In experiments on LiOH (P4/nmm), the formation enthalpy is -1.684 eV/atom (298 K, reaction-solution calorimetry). r²SCAN gives LiOH (P4/nmm, No. 129) a formation energy of -1.6 eV/atom.

revTPSS predicts that Tl2TeI6 (P2_1/c, No. 14) has a formation energy of -0.4 eV/atom.

LAK predicts that Nb2SnC MAX phase (P6_3/mmc, No. 194) has a formation energy of -0.4 eV/atom.

As measured, Cu2ZnSnS4 (I-4) has a formation enthalpy of -467.6 kJ/mol. RPBE gives kesterite Cu2ZnSnS4 a formation energy of -0.4 eV/atom.

PBE0 predicts that Ba3Ta2Se9 (P2_1/c, No. 14) has a formation energy of -1.5 eV/atom.

BEEF-vdW, with its ensemble's spread predicts that Rh2TiSn (I4/mmm, No. 139) has a formation energy of -0.7 eV/atom.

GGA-PBEsol gives spinel CdCr2O4 (Fd-3m) a formation energy of -1.7 eV/atom.

HSE gives Co2B (I4/mcm, No. 140) a formation energy of 0.0 eV/atom.

Experiment gives Mg2Sn (Fm-3m) a formation enthalpy of -76.57 kJ/mol. revPBE+D3 predicts that antifluorite Mg2Sn has a formation energy of -0.2 eV/atom.

In experiments on RuO2 (P42/mnm), the formation enthalpy is -305.1 kJ/mol (298 K, Kubaschewski thermochemical tables). revPBE gives rutile RuO2 a formation energy of -0.9 eV/atom.

In the lab, Gd2O3 (Ia-3) shows a formation enthalpy of -1817.1 kJ/mol (298 K). GGA-PBE gives C-type Gd2O3 a formation energy of -3.5 eV/atom.

Experimentally, GdRh (Pm-3m) has a formation enthalpy of -140 kJ/mol (298 K, high temperature calorimetry). vdW-DF3-opt2 gives GdRh (Pm-3m, No. 221) a formation energy of -0.8 eV/atom.